When SnZnSSe (P6_3mc) is calculated with hybrid DFT (HSE06), the average volume per atom is 28 Å³/atom.
When USb2 (P4/nmm) (+0.5% [110] uniaxial strain) is calculated with PET-OMat-S (machine-learned potential), the average volume per atom is 27 Å³/atom. Experimentally, unstrained USb2 (P4/nmm) has a volume of 26.59 Å³/atom (diffraction).
We ran HISS on Mo4AuGeC2 (P-6m2) (-1.6% [11-20] uniaxial strain) and found that its average volume per atom is 13 Å³/atom.
We ran DFT (PBEsol) on MnFeCo3Ni3 (C2/m) and found that its average volume per atom is 11 Å³/atom.